Calculated properties

HSE gives In5AlAs4Sb2 (Pmm2) (strained +1.8% in shear between [010] and [100]) a calculated band gap of 0.3 eV. In experiments on C18H10Cl2 (P-1), a = 3.861, b = 8.664, c = 19.686 Å (single crystal, 293 K, single-crystal X-ray diffraction, on the paper's own axes). r2SCAN+D3(BJ) gives C18H10Cl2 (P-1) (remark: doubtful: two programs disagree under rVV10) an a of 3.771 Å. r²SCAN predicts that Ca3GeO5 (P-43m) (-1.5% isotropic strain within the (001) plane) has a cell volume per atom of 14 A^3/atom. In experiments on SiC (6-layer polytype, P63mc), the size of the birefringence is 0.043 (at 589 nm, Thibault's sodium-light value). In experiments on SiC (moissanite, P63mc), the refractive index is 2.69 (single crystal). In experiments on SiC (phase not stated), the electronic permittivity is 6.7 (table mostly at 300 K). GGA-PBEsol gives 36H-SiC a lowest zone-centre optic mode frequency (negative when imaginary) of 25.80 1/cm, an orientationally averaged electronic relative permittivity εr,∞ of 7.180, a long-wavelength index of refraction (isotropic average) of 2.680 and a birefringence (ne − no) of 0.047. GGA-PBEsol predicts that Fe6Co2MnNi (I4mm) (I4mm-ordered, unlike-pair fraction 71%) has an E_f of 0.0 eV atom⁻¹. GGA-PBEsol predicts that Ti2Mn2Ir2GaAl (P-4m2) has an average DOS within approximately ±0.2 eV of the Fermi level of 0.821 states/eV per atom, a spin polarisation in the vicinity of the Fermi level of -89.32 %, a maximum site-projected spin moment of 1.063 Bohr magnetons, an E_MAE (easy axis > 0) of -0.004 meV/atom, a MAE density (easy axis if positive) of -0.045 MJ/m³ and a μ_orb of the most magnetic element of 0.088 Bohr magnetons. BEEF-vdW gives Cd4Zn3S2Se5 (R3m) an average DOS within approximately ±0.4 eV of the Fermi level of 0.276 states/eV per atom. HSE gives RbCuMnTe2 (I-4m2) (-1.2% [001] uniaxial strain) an a of 4.423 Å, a length of lattice vector c of 15.24 Å, a D_calc of 5.112 g/cm^3, a ⟨dNN⟩ of 2.957 Å, a shortest Mn nearest-neighbour distance of 2.742 Å and a maximum first-shell Mn–neighbour separation r_max of 3.128 Å.